DFT results

Calculations on half-Heusler TaFeSb with r²SCAN+rVV10 yield an energy of formation of -0.2 eV per atom.
With r²SCAN+U, we obtain for Mg₄NbV₃F₁₆ [Immm] an energy of formation of -3.3 eV per atom.
Calculations on Y₃Ge₂Si [Cmcm] with r²SCAN yield an energy of formation of -0.9 eV per atom.
With r²SCAN, we obtain for Mn₂FeRh₃PdIn [Pmn2₁] an energy of formation of -0.4 eV per atom.
Calculations on CsK₂Sc₉Te₁₂ [C2/m] with r²SCAN+rVV10 yield an energy of formation of -1.4 eV per atom.
With r²SCAN, we obtain for PbThI₆ [P3̄1c] an energy of formation of -1.2 eV per atom.
Calculations on Ca4Ni11FeO16 [P-1] with r²SCAN+U yield an energy of formation of -1.7 eV per atom.
With r²SCAN, we obtain for AlTh₂GeTe₂ [Immm] an energy of formation of -1.0 eV per atom.
Calculations on tsumoite (BiTe) with r²SCAN yield an energy of formation of -0.2 eV per atom. Experiment gives it a formation enthalpy of -34 kJ/mol, or -0.1762 eV/atom (298 K, EMF of concentration cells).
With r²SCAN, we obtain for Ta₂NbC₂P [P6₃/mmc] an energy of formation of -0.7 eV per atom.
Calculations on Sb20S3F54 [P1] with r²SCAN+rVV10 yield an energy of formation of -2.3 eV per atom.
Calculations on InAl2Sb3 [Cc] with r²SCAN+rVV10 yield an energy of formation of -0.2 eV per atom.